Simulation summary

Q: What does DFT (r2SCAN) give for CsKNa2Mg4P4 (I4mm)?
A: The calculated direct gap Eg,dir is 1.744 eV.

Q: What does HISS give for triclinic C4H5N3Se (P-1, triclinic)?
A: The calculated direct gap Eg,dir is 5.117 eV.

Task: estimate the MS2 result for tetragonal Sr2OTe (P4/nmm, tetragonal).
Answer: calculated direct gap Eg,dir 2.260 eV

Task: estimate the MVS result for monoclinic Ga6PAs5 (C2, monoclinic).
Answer: calculated direct gap Eg,dir 2.152 eV

Q: What does evGW@r²SCAN give for monoclinic MgSbTe2Br (C2/m, monoclinic)?
A: The calculated direct gap Eg,dir is 2.324 eV.

Task: estimate the DFT (r2SCAN) result for rhombohedral ordered Ba0.5Sr0.5ZrO3 (R3m, rhombohedral) (pressurized to 15 GPa).
Answer: calculated direct gap Eg,dir 4.004 eV

Q: What does DFT (r2SCAN) give for tetragonal InTe (I4/mcm, tetragonal) (uniaxial strain ∥ [001]: +0.8%)?
A: The calculated direct gap Eg,dir is 0.267 eV.
In experiments on unstrained InTe (I4/mcm), the band gap is 0.22 eV (polycrystal, optical absorption).

Task: estimate the GW (G₀W₀@r²SCAN) result for rhombohedral Zn2BiSbO6 (R-3, rhombohedral).
Answer: calculated direct gap Eg,dir 3.904 eV and median energy of optical transitions 8.614 eV

Task: estimate the r²SCANh+SOC result for monoclinic Al2B4As3PSb2 (Cm, monoclinic).
Answer: calculated direct gap Eg,dir 1.171 eV

Task: estimate the DFT (LDA) result for tetragonal Cs2MgGeS4 (I-42m, tetragonal).
Answer: calculated direct gap Eg,dir 2.624 eV

Q: What does PBEsol+D3(BJ) give for rhombohedral CaPS3 (R-3, rhombohedral)?
A: The calculated direct gap Eg,dir is 2.728 eV.

Q: What does DFT (r2SCAN) give for Mg2AgF5 (Cmcm) (+2% biaxial strain in the (001) plane, other dimensions held)?
A: The calculated direct gap Eg,dir is 2.799 eV.